{"compound": "BaMn₂Sb₂", "space_group": "I4/mmm", "system": "+1% uniaxial strain along [100]", "method": "MACE-MPA-0 (machine-learned potential)", "remark": "not the ground state", "cell volume per atom [Å3/atom]": 26.3}
{"compound": "SnCuP", "space_group": "P-62m", "method": "HSE06", "cell volume per atom [Å3/atom]": 18.1}
{"compound": "TaNbW₂C₂", "space_group": "Pm", "method": "PET-OMat-S (machine-learned potential)", "cell volume per atom [Å3/atom]": 13.3}
{"compound": "NaTaOCl₄", "space_group": "C2", "method": "rVV10", "cell volume per atom [Å3/atom]": 22.5}
{"compound": "Mg₂CrSO₈", "space_group": "Amm2", "method": "LDA", "cell volume per atom [Å3/atom]": 11.1}
{"compound": "SrAu₂O₂", "space_group": "I4₁/amd", "method": "MACE-MPA-0 (machine-learned potential)", "cell volume per atom [Å3/atom]": 17.6}
{"compound": "Sn₆SiO₈", "space_group": "F4̄3m", "method": "PBEsol", "cell volume per atom [Å3/atom]": 18.1, "lab value": "Sn6SiO8 (P63mc): volume = 18.77 Å³/atom (diffraction)"}
{"compound": "SrMgSn", "space_group": "Pnma", "method": "N12", "cell volume per atom [Å3/atom]": 28.5, "lab value": "volume = 29.35 Å³/atom (diffraction)"}
{"compound": "Ga₃AlNAs₃", "space_group": "Amm2", "method": "BEEF-vdW", "cell volume per atom [Å3/atom]": 20.8}
{"compound": "LiS₂", "space_group": "P2₁/c", "method": "rMS-RPBEl", "cell volume per atom [Å3/atom]": 22.4}
{"compound": "HfSb₂", "space_group": "I4/mmm", "method": "HSE06", "cell volume per atom [Å3/atom]": 22.5, "lab value": "HfSb2 (Pnnm): volume = 24.00 Å³/atom (diffraction)"}
{"compound": "GeSi₃", "space_group": "P4̄m2", "method": "PBEsol", "cell volume per atom [Å3/atom]": 20.6}